r2SCAN meta-GGA gives SnGe2Si (I-42d) a density of 4.92 g/cm3, an energy relative to the most stable decomposition products of 38 meV/atom and a cohesive energy per atom of 3.88 eV atom⁻¹.
Boltzmann transport at a constant relaxation time (r2SCAN's bands fitted to HSE06's, with spin-orbit coupling) gives LiSTl (P4/nmm, tetragonal) (temperature: 900, bands: hse06, doping: 19) a thermoelectric power from the band structure alone for 10¹⁹ electrons/cm³ at 900 K of -433 μV/K, a conductivity mass of electrons (n = 10¹⁹ cm⁻³, T = 900 K) of 0.37 m0, a Fermi surface complexity factor at an electron concentration of 10¹⁹ cm⁻³ and 900 K of 4.2, a maximum n-type power factor at 900 K (τ = 10 fs) of 52.2 μW/(cm K²), a best-axis power factor S²σ at optimal electron doping at 900 K for a relaxation time of 10 fs of 55.6 μW/(cm K²) and a thermoelectric power factor (PF) anisotropy ratio, best/worst axis, with electron doping optimized for the best axis (T = 900 K) of 1.2.
HSE06 hybrid DFT predicts that Mg2Se4Si (I-4, tetragonal) has a theoretical band gap of 3.24 eV.
GGA-PBEsol gives CrB-type ScSi (Cmcm, orthorhombic) a ρ(300 K) of 17.1 μΩ·cm. Experimentally, it has a resistivity of 30 μΩ cm (293 K).
HSE06, with r2SCAN's spin-orbit correction predicts that AlAs4SiTlZn (I-4, tetragonal) (wavelength: 630, thickness: 600, diameter: 10, bias: 0.5, gap: HSE06, bands: semilocal) has a theoretical band gap energy E_g of the photodiode material of 1.33 eV.
r2SCAN meta-GGA gives CsHgSb (Pbca) a formation energy of -0.42 eV atom⁻¹.
r2SCAN meta-GGA predicts that AlGaLiNi (F-43m, cubic) (spin-orbit: if heavy) has a r2SCAN electron-phonon resistivity at 300 K in the lowest-resistivity direction, including any SOC correction of 5.84 μΩ·cm, a r2SCAN electrical resistivity anisotropy ratio (max/min, including any SOC correction) of 1.00, a phonon contribution to the resistivity at 77 K from Ziman's formula with the r2SCAN functional and any spin-orbit coupling (SOC) correction of 0.72 μΩ·cm, a phonon-limited TCR at 300 K (r2SCAN, including any SOC correction) of 0.386 % per K, a r2SCAN Drude scattering time τ of electrons at 300 K, including any SOC correction of 16.5 fs and an ω_p (r2SCAN + SOC correction, if any) of 7.13 eV.
r2SCAN meta-GGA predicts that a (01-12)-oriented surface of AlAsSi2 (R3m, rhombohedral) (remark: may be polar) has a surface energy per unit area of 1.23 J/m^2.
r2SCAN meta-GGA gives a (01-15)-oriented surface of O12Si3Te2 (R-3, rhombohedral) (remark: may be polar) a surface energy per unit area of 1.39 J/m^2.
r2SCAN meta-GGA gives a (103)-oriented surface of AsSc3Se2 (Immm, orthorhombic) an electron work function of 3.17 eV.
r2SCAN, with independent particles gives Bi3O11Rh3 (Pn-3, cubic) (gap: HSE06, wavelength: 248, period: 100, width: 30, height: 150) a film refractive index at 248 nm of 2.86 and a film k at 248 nm of 1.53.
Boltzmann equation in PET-MAD, on a structure that the potential relaxed and DFT didn't predicts that HfN6Re2W (C2221, orthorhombic) (temperature: 300) has an off-diagonal fraction κ_OD/κ_L at 300 K (phonon Boltzmann transport, MLFF) of 0.78 %, a four-phonon scattering rate normalized to the total rate for heat-carrying phonons at 300 K (BTE with MLP force constants) of 5.3 %, a cutoff MFP giving half of the total lattice thermal conductivity at 300 K by the BTE with a machine-learned force field of 54.0 nm, a MLIP lattice thermal conductivity in the a direction at 300 K from the phonon BTE of 26.29 W/m-K, a lattice thermal conductivity κ_b at 300 K from BTE calculations with an ML potential of 25.61 W/m-K and a lattice contribution to the c-axis thermal conductivity at 300 K from Boltzmann transport theory with a machine learning potential (MLP) of 10.29 W/m-K.
isotropic Eliashberg theory in r2SCAN gives B8LiV3 (P6/mmm, hexagonal) (spin-orbit: if heavy) a T_c (isotropic Migdal–Eliashberg) of 0.0 K.
strained cells' stresses (r2SCAN) predicts that GeSn2Te3 (Pnma, orthorhombic) has an AMSET input longitudinal modulus of 35 GPa.
r2SCAN+rVV10 gives HfO8W2 (P-31c, trigonal) a magnetic moment of 0.00 Bohr magnetons per atom.
r2SCAN meta-GGA gives a (131)-oriented surface of B2Ta5W4 (Cmmm, orthorhombic) a surface energy per unit area of 3.40 J/m^2.
r2SCAN+rVV10 predicts that CdI (P63/mmc, hexagonal) (temperature: 300) has a largest eigenvalue of κ_lat (r2SCAN, phonon BTE, T = 300 K) of 1.23 W/m-K, a Tr(κ_L)/3 of the isotopically pure material at 300 K (BTE, r2SCAN functional) of 1.01 W/m-K, a r2SCAN BTE 4ph share of heat-carrying phonon scattering at T = 300 K of 25.5 %, a phonon mean free path at 50% cumulative lattice thermal conductivity at 300 K (BTE, r2SCAN) of 28.6 nm, a lattice contribution to the thermal conductivity along a at 300 K (Boltzmann transport, r2SCAN functional) of 1.23 W/m-K and a phonon thermal conductivity along b at 300 K from r²SCAN Boltzmann transport calculations of 1.23 W/m-K.
r2SCAN meta-GGA gives As3Ca2STeTm3 (Cm, monoclinic) a modulus of elasticity in shear of 48 GPa and a Young's modulus E of 117 GPa.
r2SCAN+rVV10 predicts that GeS2 (Cmmm) has a formation energy of -0.36 eV atom⁻¹. In the lab, GeS2 (P21/c) shows a formation enthalpy of -125 kJ/mol (at 298 K, by fluorine bomb calorimetry).
GGA-PBEsol predicts that MoSi4Ti (Cccm, orthorhombic) has a density of 5.24 g/cm3, an energy relative to the most stable decomposition products of 83 meV/atom and a total DOS at the Fermi energy of 0.54 per eV per atom.
r2SCAN meta-GGA gives baddeleyite-type TiO2 (P21/c) a formation energy of -3.29 eV atom⁻¹. Experimentally, TiO2 (tetragonal (γ)) has a formation enthalpy of -944 kJ/mol (298 K).
r2SCAN meta-GGA gives Al3Li4NbO8 (P63/mmc, hexagonal) a theoretical band gap of 2.31 eV.
r2SCAN+rVV10 gives Ba3Bi2O (Cmcm) a formation energy of -1.66 eV atom⁻¹.
r2SCANh predicts that Zn2AlO2N (Cmc21) has a cell volume per atom of 11.2 Å³/atom.